{"compound": "Ta-Al compound TaAl", "space_group": "P4/mmm", "method": "PBE", "remark": "doubtful", "average DOS within approximately ±0.2 eV of the Fermi level [states/eV per atom]": 0.355}
{"compound": "AsB₄N₂P", "space_group": "P1", "system": "-1% strain applied along the [001] axis", "method": "PBEsol", "average DOS within approximately ±0.2 eV of the Fermi level [states/eV per atom]": 0.133, "strain energy E_s [meV/atom]": 0.611, "longitudinal stress in uniaxial tension (+) or compression (−) [GPa]": -1.979}
{"compound": "MnNi3Al2", "space_group": "I4/mmm", "system": "I4/mmm order with 56% unlike pairs", "method": "LAK", "remark": "doubtful: it includes the strain energy of another functional's geometry", "formation energy per atom [eV atom⁻¹]": -0.5}
{"compound": "AgAsCl₆CsRb", "space_group": "F4̄3m", "method": "r2SCAN", "CBM effective mass [m_e]": 0.35}
{"compound": "lanthanum niobium oxide (La₃NbO₇)", "space_group": "Cmcm", "system": "+1.2% strain applied along the [100] axis", "method": "HSE06@PBE", "theoretical lowest direct bandgap [eV]": 4.864}
{"compound": "Zr-Mn-Sn compound ZrMn₆Sn₆", "space_group": "P6/mmm", "measured": "ordered moment 2.11 μB (powder, for Mn, 2 K, neutron diffraction)", "method": "PBE", "maximum site-projected spin moment [μ_B]": 2.340}
{"compound": "ordered Ge₀.₅Si₀.₅O₂", "space_group": "C2", "system": "-1.5% strain applied along the [001] axis", "method": "PBEsol", "CBM effective mass [m_e]": 0.63}
{"compound": "platinum nickel silicide (PtNiSi)", "space_group": "P6₃/mmc", "method": "SevenNet-l3i5 (machine-learned potential)", "lowest zone-centre optic mode frequency (negative when imaginary) [cm^-1]": -155.3}
{"compound": "HfV3O8", "space_group": "Cm", "method": "revPBE", "average DOS within approximately ±0.4 eV of the Fermi level [states/eV per atom]": 0.369, "spin polarisation near the Fermi level [%]": 97.14, "maximum site-projected spin moment [μ_B]": 1.178}
{"compound": "Y3Pd4", "space_group": "R-3", "system": "+3% uniaxial strain along [0001]", "method": "PBEsol", "V/N [A^3/atom]": 20}
{"compound": "lanthanum oxide (LaO)", "space_group": "Fm3̄m", "system": "constrained to the SmO lattice", "method": "PET-OMat-S (machine-learned potential)", "bulk modulus B [GPa]": 184}
{"compound": "ReS₃SnTe", "space_group": "P3m1", "method": "PBE", "theoretical electronic band gap [eV]": 0.0}
{"compound": "Rh2O3(III)-type In₂O₃", "system": "[100]–[001] shear strain: +0.75%", "method": "PBEsol", "remark": "doubtful", "hole conductivity effective mass (directional harmonic mean) [m_e]": 2.463}
{"compound": "ClNSr₂", "space_group": "R3̄m", "method": "PBE", "theoretical lowest direct bandgap [eV]": 1.940}
{"compound": "indium iodide (InI)", "space_group": "Cmcm", "method": "LDA", "theoretical lowest direct bandgap [eV]": 0.967}
{"compound": "SrYIr4C4", "space_group": "F222", "system": "at 2 GPa", "method": "PET-MAD-S 1.6 (machine-learned potential)", "V/N [A^3/atom]": 14}
{"compound": "ytterbium silicide (YbSi)", "space_group": "Cmcm", "method": "PBEsol", "remark": "doubtful", "mean Fermi velocity ⟨v_F⟩ [10⁵ m/s]": 1.082}
{"compound": "fcc Al", "measured": "shear modulus 26.1 GPa, Young's modulus 68.9 GPa (fcc), C11 108 GPa (fcc, single crystal, 298 K), C12 60.41 GPa (single crystal, 298 K)", "method": "RPBE", "average DOS within approximately ±0.2 eV of the Fermi level [states/eV per atom]": 0.384, "mean Fermi velocity ⟨v_F⟩ [10⁵ m/s]": 14.94, "polycrystalline shear modulus in the Voigt-Reuss-Hill approximation [GPa]": 36.59, "Young's modulus (Voigt–Reuss–Hill average) [GPa]": 95.95, "C11 [GPa]": 127.6, "C12 [GPa]": 63.27}
{"compound": "WMo7N8", "space_group": "P-6m2", "system": "-0.5% uniaxial strain along [0001]", "method": "PBEsol", "lattice constant a [angstrom]": 2.837, "c lattice constant [angstrom]": 22.53, "ρ [g/cc]": 10.23, "mean nearest-neighbour distance [angstrom]": 2.140, "shortest N–X distance (X in the first shell) [angstrom]": 2.119, "longest N–X distance (X = first-shell neighbor) [angstrom]": 2.221}
{"compound": "cobalt nickel silicide (CoNi₂Si₆)", "space_group": "P3̄m1", "system": "(0001) plane strained biaxially by +1%", "method": "GFN1-xTB (tight binding)", "strain energy E_s [meV/atom]": 1.909, "avg. in-plane stress (+ = tension) [GPa]": 1.858}
{"compound": "manganese nickel oxide (MnNiO₂)", "space_group": "I4₁/amd", "method": "PW91", "net magnetic moment μ [Bohr magnetons per atom]": 1.6}
{"compound": "niobium tungsten selenide (NbW₃Se₈)", "space_group": "Imm2", "system": "(010) plane strained biaxially by +1%", "method": "PBE+D3(BJ)", "lattice constant a [angstrom]": 3.351, "b-axis length [angstrom]": 25.23, "c lattice constant [angstrom]": 5.803, "ρ [g/cc]": 8.639, "mean nearest-neighbour distance [angstrom]": 2.548, "shortest Se–X distance (X in the first shell) [angstrom]": 2.536}
{"compound": "GeO₆SiZr", "space_group": "P2", "system": "P = 10 GPa", "method": "PBE", "remark": "doubtful", "hole conductivity effective mass (directional harmonic mean) [m_e]": 2.946}
{"compound": "Ge₂Si", "space_group": "P3m1", "system": "+2% strain applied along the [112̄0] axis", "method": "r2SCAN", "strain energy E_s [meV/atom]": 4.001, "longitudinal stress in uniaxial tension (+) or compression (−) [GPa]": 3.031}
{"compound": "scandium niobium telluride (ScNbTe₂)", "space_group": "P3̄m1", "method": "PBE", "formation energy per atom [eV atom⁻¹]": -0.6}
{"compound": "Al₂As₄Ga₃InP₂", "space_group": "P1", "system": "P1 ordered phase, 36% dissimilar pairs", "method": "PBEsol", "V/N [A^3/atom]": 23}
{"compound": "zirconium platinum sulfide (ZrPtS₄)", "space_group": "P2/m", "system": "(100) plane strained biaxially by -1.5%", "method": "PBE+rVV10L", "hole conductivity effective mass (directional harmonic mean) [m_e]": 0.534}
{"compound": "barium tin titanium oxide (Ba₂SnTiO₆)", "space_group": "P4mm", "system": "initialized in the P4mm phase", "method": "r2SCAN", "lattice constant a [angstrom]": 5.731, "c lattice constant [angstrom]": 4.136, "ρ [g/cc]": 6.567, "mean nearest-neighbour distance [angstrom]": 2.142, "min. NN distance for Sn [angstrom]": 2.063}
{"compound": "ferroelectric LiNbO₃", "space_group": "R3c", "system": "-2% strain applied along the [11̄00] axis", "measured": "unstrained LiNbO3 (R3c): electronic permittivity 4.5 (single crystal, at 1060 nm, square of refractive index at 1.06 um), refractive index 2.21 (at 1550 nm)", "method": "PBEsol", "lowest zone-centre optic mode frequency (negative when imaginary) [cm^-1]": 150.6, "one-third of the trace of the high-frequency dielectric tensor": 5.449, "direction-averaged n(0)": 2.334}
{"compound": "rubidium scandium silver bromide (Rb₂ScAgBr₆)", "space_group": "P4/mmm", "system": "P4/mmm ordered phase, 33% dissimilar pairs", "method": "PBEsol", "remark": "doubtful: it includes the strain energy of another functional's geometry", "ΔE relative to the Fm3̄m configuration [meV/atom]": 41.85}
{"compound": "gallium aluminum arsenide (GaAl₂As₃)", "space_group": "I4̄m2", "system": "(001) plane strained biaxially by -1%", "method": "GFN1-xTB (tight binding)", "strain energy E_s [meV/atom]": 1.145, "avg. in-plane stress (+ = tension) [GPa]": -0.827}
{"compound": "TaNb3Co8", "space_group": "P-4m2", "method": "LDA", "average DOS within approximately ±0.4 eV of the Fermi level [states/eV per atom]": 1.441}